LiGeBiS₃ (P3m1) by MACE-MPA-0 (machine-learned potential) -> volume per atom 22 Å³ per atom
FePO₄ (I4₁/a), at 6 GPa by HSE -> largest on-site spin moment 4.238 μ_B; vs lab value: FePO4 (Pnma): ordered moment = 4.15 μB (for Fe, at 2 K, by neutron diffraction, on a powder)
ordered Mn₂FeGe₀.₅Si₀.₅ (P4̄m2), -3.6% biaxial strain in the (001) plane by PBEsol+SOC (remark: doubtful) -> near-Fermi-level density of states (DOS, window half-width ≈ 0.2 eV) 0.516 states/eV per atom, largest on-site spin moment 2.290 μ_B, largest magnitude of the atomic orbital moment μ_L 0.007 μ_B
PdSn₃ (Pmmn), +1% biaxial strain in the (001) plane, other dimensions held by r²SCAN -> average nearest-neighbor distance 2.790 Å, shortest bond length from Pd to its first coordination sphere 2.767 Å, longest center-to-vertex distance in the Pd coordination polyhedron 2.813 Å
Cs₂CaMn₂Te₄ (C2/m) by r²SCAN (remark: not the ground state) -> largest on-site spin moment 4.396 μ_B
Ag₃P₁₁ (Cm), -3% biaxial strain in the (001) plane by r²SCAN -> longest center-to-vertex distance in the Ag coordination polyhedron 2.563 Å, ε_⊥ (normal to the (001) plane) 2.668 %
C₁₃H₁₀N₄O₅ (C2), +3% biaxial strain in the (010) plane by r2SCAN+D3(BJ) -> computed electronic band gap 2.1 eV
Zn4SSe2Te (R3m) by PET-MAD-S 1.6 (machine-learned potential) (remark: without LO-TO splitting) -> highest phonon wavenumber at q = 0 (without LO–TO splitting) 304 cm-1
LaCu₂Ga (P6₃/mmc) by r²SCAN -> volume per atom 19 Å³ per atom
C₂H₂N₂O (Pnma), at 1 GPa by HSE06+D3 -> cell length a 8.367 Å, c-axis lattice parameter 7.019 Å, mass density 1.557 g cm⁻³, average nearest-neighbor distance 1.117 Å, shortest bond length from C to its first coordination sphere 1.150 Å, longest center-to-vertex distance in the C coordination polyhedron 1.474 Å; vs lab value: C2H2N2O (Pnma): a = 8.519, b = 5.427, c = 7.235 Å (single crystal, 293 K, single-crystal X-ray diffraction, on the paper's own axes)
Ru₂PtAl₃ (P4/mmm), at 20 GPa by r²SCAN -> cell length a 2.941 Å, c-axis lattice parameter 8.696 Å, mass density 10.56 g cm⁻³, average nearest-neighbor distance 2.504 Å, shortest bond length from Ru to its first coordination sphere 2.471 Å, longest center-to-vertex distance in the Ru coordination polyhedron 2.534 Å
K₂InSbI₆ (R3) by r²SCAN -> orientationally averaged effective hole mass (harmonic average) 0.143 m_0
SbNi₂GaO₆ (R3) by CAM-B3LYP -> net magnetic moment μ 0.0 μB/atom
Zr2WSi2 (P4/mbm) by rev-vdW-DF2 -> enthalpy of formation -0.7 eV atom⁻¹
Nb₃Fe₂Cu (P4/mmm), on the lattice of Hf3Fe2Cu by GGA-PBEsol -> average nearest-neighbor distance 2.704 Å, avg. 1NN shell distance (Nb site) 2.867 Å
Pd₃ZnO₆ (Cmmm), -1.5% uniaxial strain along [010], other dimensions held by r²SCAN -> computed E_g (direct) 0.380 eV
TiSnPtTe₆ (R3) by HSE06+D3(BJ) -> computed electronic band gap 0.0 eV
Ni₉ZnSn₂ (P4/mmm) by r²SCAN -> mass density 9.541 g cm⁻³, average nearest-neighbor distance 2.533 Å, cell length a 3.663 Å, c-axis lattice parameter 10.78 Å, mean Sn-site bond distance (CN = 12) 2.605 Å
Cs₂MnF₅ (P4/mmm), +1.5% biaxial strain in the (001) plane by PBEsol+DMFT (remark: not the ground state) -> long-time d-shell moment in the paramagnet (maximum over sites) 3.919 μ_B, largest instantaneous d-electron local moment 3.969 μ_B
CrCu₃ (I4/mmm) by r²SCAN -> volume per atom 12 Å³ per atom
Mg2Cu3Si-type Mn₂Co₃Ge, -1.5% biaxial strain in the (11-20) plane, other dimensions held by GGA-PBEsol -> net magnetic moment μ 1.6 μB/atom
PbMgF₄ (Cmcm) by r²SCAN -> enthalpy of formation -3.2 eV atom⁻¹
CsKRhF₆ (P3m1) by OFR2 -> largest on-site spin moment 0.696 μ_B
orthorhombic SiSe₂ (Ibam), +3% biaxial strain in the (001) plane, other dimensions held by HSE06@PBE -> computed electronic band gap 2.8 eV; vs lab value: unstrained SiSe2 (phase not stated): band gap = 2.4 eV
PbSnCuSe₃ (P2₁/m), on the lattice of BaSnCuSe3 by r²SCAN -> near-Fermi-level density of states (DOS, window half-width ≈ 0.4 eV) 0.417 states/eV per atom
Au₅Zn₄Ge (P4/mmm) by HSE -> near-Fermi-level density of states (DOS, window half-width ≈ 0.2 eV) 0.193 states/eV per atom
ordered Ta₀.₅Nb₀.₅W₀.₅Mo₀.₅ (F4̄3m) by GGA-PBEsol -> B_0 249 GPa
C₁₆H₈N₂ (P1̄) by rVV10 (remark: doubtful: the cell isn't fully relaxed) -> volume per atom 10 Å³ per atom; vs lab value: volume = 10.40 Å³/atom (293 K, diffraction)
SeO2 (Pmc21), +1% biaxial strain in the (010) plane by HSE06+D3 -> strong-absorption onset (α = 10 μm⁻¹) 5.652 eV, optical reflectivity at a wavelength of 589 nm 9.732 %, real refractive index (589 nm) 1.907, imaginary part of the refractive index at 589 nm 0.000, real refractive index (193 nm) 2.392, imaginary part of the refractive index at 193 nm 0.880; vs lab value: unstrained SeO2 (P42/mbc): refractive index = 1.76 (at 589 nm)
PbBe₃S₃Se (Pmm2) by r²SCAN -> enthalpy of formation -0.8 eV atom⁻¹
SrMgBi₄O₈ (Cm) by TASK -> conduction-band effective mass 0.64 m_0
Au₂SbSe (R3̄m) by HSE -> computed electronic band gap 0.0 eV